{"formula": "ordered Ga0.25Al0.75N", "sg": "Cm", "case": "under biaxial strain of -2.25% in the (001) plane", "xc": "MACE-MPA-0+D3(BJ) (machine-learned potential)", "volume per atom [Å3/atom]": 10.4}
{"formula": "Ag3 Ir2 Li1 O6", "sg": "C2/m", "case": "uniaxial strain ε = -2% along [010]", "xc": "GGA-PBE", "volume per atom [Å3/atom]": 13.0, "measured": "unstrained Ag3 Ir2 Li1 O6 (C2/m): volume 12.60 Å³/atom (298 K, diffraction)"}
{"formula": "Cd1 Se1 Te1 Zn1", "sg": "R3m", "xc": "GGA-PBE", "volume per atom [Å3/atom]": 24.1}
{"formula": "Ge4 Si1 Sn2 Zr1", "sg": "Pm", "xc": "PET-OMat-S (machine-learned potential)", "volume per atom [Å3/atom]": 28.1}
{"formula": "Co3 Ge1 Hf3 Si2", "sg": "P-6", "xc": "SevenNet-l3i5 (machine-learned potential)", "volume per atom [Å3/atom]": 14.7}
{"formula": "SnSi2O6", "sg": "C222", "xc": "BLYP", "volume per atom [Å3/atom]": 16.9}
{"formula": "In2 S3", "sg": "R-3", "xc": "DFT-LDA", "volume per atom [Å3/atom]": 22.2, "measured": "In2 S3 (R-3c): volume 21.83 Å³/atom (diffraction)"}
{"formula": "Ba1 C1 Ge1 O1", "sg": "P3m1", "xc": "MACE-MPA-0+D3(BJ) (machine-learned potential)", "volume per atom [Å3/atom]": 17.8}
{"formula": "rock-salt YS", "xc": "r2SCAN+rVV10", "volume per atom [Å3/atom]": 20.9, "measured": "volume 20.65 Å³/atom (diffraction)"}
{"formula": "W2CrReO12", "sg": "Imm2", "xc": "GGA-PBEsol", "volume per atom [Å3/atom]": 13.4}
{"formula": "La3Sc", "sg": "Imm2", "case": "-1.2% uniaxial strain along [010]", "xc": "BLYP", "volume per atom [Å3/atom]": 35.9}
{"formula": "Ti2InC MAX phase", "case": "uniaxial strain ε = +1.5% along [11-20]", "xc": "GGA-PBEsol", "volume per atom [Å3/atom]": 14.8}
{"formula": "Al1 Au1 Se1 Te1", "sg": "R3m", "xc": "SevenNet-0 (machine-learned potential)", "volume per atom [Å3/atom]": 28.4}
{"formula": "ordered Cd0.25Zn0.75S", "sg": "P-43m", "xc": "GGA-PBE", "volume per atom [Å3/atom]": 21.6}
{"formula": "Ba1 Cr1 Sb2", "sg": "I4/mmm", "case": "at 6 GPa", "xc": "GGA-PBEsol", "volume per atom [Å3/atom]": 25.9}
{"formula": "RuCo4Si10", "sg": "Immm", "case": "+0.75% biaxial strain in the (001) plane", "xc": "GGA-PBE", "volume per atom [Å3/atom]": 13.4}